Calculated properties

calcium sulfite (CaSO3) (space group P-3) | DFT (r2SCAN) | volume 13.7 Å³ per atom
Sn3Mg2O8 (0001) surface (space group P63mc) | DFT (r2SCAN) (remark: may be polar) | surface energy 0.95 J/m²
PdTi (space group Pnma) | DFT (r2SCAN) | volume 15.6 Å³ per atom [experimental value: PdTi (Pm-3m): volume = 16.08 Å³/atom (diffraction)]
Ir2Si3Se3 (10-14) surface (space group R-3) | r2SCAN+rVV10 | surface energy 1.38 J/m²
HfPbO4 (010) surface (space group P2/c) | the study of adsorption in HSE06 (starting from r2SCAN's structures) | adsorption energy of H by HSE06 -1.70 eV
CuNaP2O6 (space group C2/c) | DFT (r2SCAN) | density 3.38 g/cm³ | energy above competing phases 63 meV/atom | cohesive energy 4.91 eV/atom
Y3BiO6 (space group R-3) | DFT (r2SCAN) | electron self-trapping energy 1.02 eV | depth of the self-trapped electron's level 2.41 eV | self-trapping energy of an electron on a metal or metalloid 1.02 eV
TlNiY (space group Pmma) | DFT (r2SCAN) | net moment 0.00 μB per atom